Simulation summary

PBE gives HfNbCN (R3m) (-1% uniaxial strain along [0001]) a volume of 11.5 Å³ per atom. PBEsol gives CrTi6C4Nb (P-6m2) (remark: doubtful: the run may have ended in a false, metastable or unconverged electronic or spin state) a net magnetic moment of 0.00 μB per atom. PBEsol predicts that ordered Cd0.2Zn0.8Te (#119) (at 4 GPa) has a change in volume of -6.752 %. r2SCAN predicts that a freestanding sheet of Ga3P2N has an ionization potential of 5.07 eV. PBEsol predicts that WSi2C3 (P3m1) has a calculated band gap of 0.00 eV. PBEsol+U gives spinel CdCr2O4 (FM state) a largest spin moment on one atom of 2.974 μB. PBEsol gives W4Mo3 (Fmmm) (+1% biaxial strain in the (001) plane) a lattice constant a of 3.176 Å, a lattice constant b of 4.503 Å, a lattice constant c of 30.82 Å, a density of 15.41 g/cm³, a mean distance to the nearest neighbour of 2.713 Å and a shortest distance from Mo to its first shell of neighbours of 2.711 Å. PBE gives ScTa2V (#25) a calculated band gap of 0.00 eV. WC predicts that bcc Ag has a density of states within about 0.2 eV of the Fermi level of 0.280 states/eV per atom, a mean Fermi velocity of 13.72 10⁵ m/s, an elastic constant C11 of 108.9 GPa, an elastic constant C12 of 119.6 GPa and an elastic constant C44 of 65.22 GPa. r2SCAN gives ThRu2Ga2 (#139) a density of states within about 0.2 eV of the Fermi level of 0.387 states/eV per atom. PBE predicts that BiTe (Fm-3m) has a volume of 34.4 Å³ per atom. In the lab, BiTe (Fm-3m) shows a volume of 33.85 Å³/atom (diffraction). PBEsol gives SnWO5 (Pm) (+3% shear strain between [001] and [010]) a shortest distance from W to its first shell of neighbours of 1.801 Å and a longest distance from W to its first shell of neighbours of 2.045 Å.